Q: What does DFT (PBEsol) give for sinoite (Si2N2O) (+2% (100) biaxial strain, out-of-plane dimension fixed)?
A: The ε(0) is 6.3.
As measured, Si2N2O (Cmc21) has a static permittivity of 6.1 (ceramic, sintered with lithium oxide additive).

Q: What does DFT (LDA) give for cubic NiO (biaxially strained by +1.5% in the (001) plane) (remark: not the ground state)?
A: The net magnetic moment μ is 0.00 Bohr magnetons per atom.

Q: What does DFT (PBE) give for monoclinic Li2 Nb1 O6 Ta1 (C2/c) (remark: doubtful: it includes the strain energy of another functional's geometry)?
A: The configurational energy (C2 ordering taken as zero) is -0.015 meV atom⁻¹.

Q: What does DFT (r2SCAN) give for WMoO6 (P4mm)?
A: The atomic volume is 14.1 Å3/atom.

Q: What does DFT (r2SCAN) give for galena (PbS) (Fm-3m)?
A: The atomic volume is 26.6 Å3/atom.
When PbS (Fm-3m) is measured, the volume is 25.98 Å³/atom (200 K, diffraction).

Task: estimate the PW91 result for orthorhombic Hf1 Si1 (Cmmm) (at the lattice parameters of TiSi).
Answer: density of states within about 0.2 eV of the Fermi energy 0.326 states/eV per atom

Task: estimate the rigid-ion Morse (force field) result for rhombohedral Al2 O3 (R-3) (-1% strain applied along the [0001] axis).
Answer: atomic volume 8.6 Å3/atom
In the lab, unstrained Al2 O3 (R-3c) shows a volume of 8.50 Å³/atom (diffraction).

Task: estimate the rev-vdW-DF2 result for trigonal Hf1 Mo1 S2 Te2 (P3m1) (biaxially strained by +1.6% in the (0001) plane).
Answer: unit cell dimension a 3.548 angstrom, cell length c 13.07 angstrom, ρ_calc 6.921 g cm⁻³, average nearest-neighbor distance ⟨dNN⟩ 2.606 angstrom, d_min(Hf–first shell) 2.505 angstrom and largest Hf–ligand distance in the first coordination shell 2.505 angstrom